{"compound": "Sc4AsSe3", "space_group": "Cmmm, No. 65", "system": "uniaxial strain ε = +3% along [010]", "method": "SevenNet-l3i5 (machine-learned potential)", "volume [Å³ per atom]": 20.9}
{"compound": "Ta4N3", "space_group": "I4/mmm", "method": "r2SCAN meta-GGA", "volume [Å³ per atom]": 11.8}
{"compound": "Hf2TiS6", "space_group": "P-31m, No. 162", "method": "rev-vdW-DF2", "volume [Å³ per atom]": 20.9}
{"compound": "Co4PdSi5", "space_group": "P4/m", "method": "SevenNet-l3i5 (machine-learned potential)", "volume [Å³ per atom]": 11.4}
{"compound": "Nb3W2Mo3", "space_group": "Immm", "system": "+1% biaxial strain in the (001) plane", "method": "r2SCAN meta-GGA", "volume [Å³ per atom]": 16.7}
{"compound": "Co2AuSn", "space_group": "P4/mmm, No. 123", "system": "-2% (100) biaxial strain", "method": "GGA-PBEsol", "volume [Å³ per atom]": 13.7}
{"compound": "ZrPd", "space_group": "P4/nmm, No. 129", "method": "r2SCAN meta-GGA", "volume [Å³ per atom]": 18.7}
{"compound": "CsRbV2N4", "space_group": "F-43m", "system": "-2.4% biaxial strain in the (001) plane", "method": "PET-OMat-S (machine-learned potential)", "volume [Å³ per atom]": 18.0}
{"compound": "epsilon-cobalt", "space_group": "P4132, No. 213", "system": "-1.5% (110) biaxial strain", "expt.": "unstrained Co (Fm-3m): volume = 11.13 Å³/atom (diffraction)", "method": "GGA-PBEsol", "volume [Å³ per atom]": 10.4}
{"compound": "nickel trialuminide (NiAl3)", "space_group": "Pmmm, No. 47", "system": "-2.4% (010) biaxial strain", "method": "PET-OMAD-S (machine-learned potential)", "volume [Å³ per atom]": 13.4}
{"compound": "FeB-type titanium monoboride", "expt.": "volume = 10.67 Å³/atom (diffraction)", "method": "BEEF-vdW", "volume [Å³ per atom]": 10.6}
{"compound": "Hf4MnCu", "space_group": "P4/mmm, No. 123", "system": "uniaxial strain ε = +1% along [100]", "method": "PET-OMat-S (machine-learned potential)", "volume [Å³ per atom]": 18.3}
{"compound": "TaCo2", "space_group": "Fd-3m, No. 227", "system": "at 6 gigapascals", "expt.": "TaCo2 (Fd-3m) at ambient pressure: volume = 12.59 Å³/atom (diffraction)", "method": "MACE-MPA-0 (machine-learned potential)", "volume [Å³ per atom]": 12.5}
{"compound": "ZnPb3Se2Te2", "space_group": "Cmmm", "method": "GGA-PBEsol", "volume [Å³ per atom]": 28.5}
{"compound": "C2H7N3O2", "space_group": "P-1, No. 2", "system": "at 2 gigapascals", "expt.": "C2H7N3O2 (P-1) at ambient pressure: volume = 7.98 Å³/atom (293 K, diffraction)", "method": "PET-OMat-S+D3(BJ) (machine-learned potential)", "volume [Å³ per atom]": 7.3}
{"compound": "Ir2Rh3Pt2", "space_group": "C2/m", "method": "HSE06 hybrid DFT", "volume [Å³ per atom]": 14.1}
{"compound": "C16H10CdN4O2", "space_group": "P-1, No. 2", "method": "HSE06+D3", "volume [Å³ per atom]": 10.3}
{"compound": "CsScZnF6", "space_group": "P312, No. 149", "method": "r2SCAN meta-GGA", "volume [Å³ per atom]": 18.7}
{"compound": "MnPt3Ni12", "space_group": "P4/mmm, No. 123", "method": "HISS", "volume [Å³ per atom]": 12.8}
{"compound": "strontium cobalt tungstate (Sr2CoWO6)", "space_group": "Fm-3m, No. 225", "system": "+0.8% (001) biaxial strain", "expt.": "unstrained Sr2CoWO6 (P21/c): volume = 12.39 Å³/atom (diffraction)", "method": "GGA-PBEsol", "volume [Å³ per atom]": 12.3}
{"compound": "Hg2Zn2SSe3", "space_group": "R3m", "method": "PET-OMAD-S (machine-learned potential)", "volume [Å³ per atom]": 24.6}
{"compound": "zinc sulphide (ZnS)", "space_group": "P63mc, No. 186", "system": "at 10 gigapascals", "expt.": "ZnS (8-layer polytype, P63mc) at ambient pressure: volume = 19.71 Å³/atom (diffraction)", "method": "MACE-MPA-0 (machine-learned potential)", "volume [Å³ per atom]": 18.2}
{"compound": "Mg2Hf2Zr", "space_group": "I4/mmm, No. 139", "method": "GGA-PBEsol", "volume [Å³ per atom]": 21.8}
{"compound": "SbAs5S3Se6", "space_group": "Cm", "method": "r2SCAN+D3(BJ)", "volume [Å³ per atom]": 23.5}
{"compound": "P3Cl14Br", "space_group": "I4/m, No. 87", "system": "uniaxial strain ε = -1% along [110]", "method": "GGA-PBEsol", "volume [Å³ per atom]": 25.9}
{"compound": "SnIn2GeP4", "space_group": "Fmm2, No. 42", "system": "+1.5% (001) biaxial strain", "method": "PET-OMAD-S (machine-learned potential)", "volume [Å³ per atom]": 23.7}
{"compound": "rubidium germanium chloride (RbGeCl3)", "space_group": "Pmn21, No. 31", "expt.": "RbGeCl3 (P21/m): volume = 30.86 Å³/atom (diffraction)", "method": "GGA-PBEsol", "volume [Å³ per atom]": 28.2}
{"compound": "HfTiPt3Ni3", "space_group": "Fmmm", "method": "GGA-PBEsol", "volume [Å³ per atom]": 13.6}
{"compound": "Zr2IrRu3", "space_group": "R-3m, No. 166", "method": "PET-OMat-S (machine-learned potential)", "volume [Å³ per atom]": 16.7}
{"compound": "silicon carbide (SiC)", "space_group": "P-3m1, No. 164", "expt.": "SiC (27-layer polytype, R3m): volume = 10.34 Å³/atom (diffraction)", "method": "HSE06 hybrid DFT", "volume [Å³ per atom]": 10.6}
{"compound": "RhAl2Cu2", "space_group": "P4/m", "system": "-1.5% biaxial strain in the (001) plane", "method": "GGA-PBEsol", "volume [Å³ per atom]": 12.9}
{"compound": "HgCd4SeTe4", "space_group": "Cm, No. 8", "system": "at 4.5 gigapascals", "method": "r2SCAN meta-GGA", "volume [Å³ per atom]": 31.1}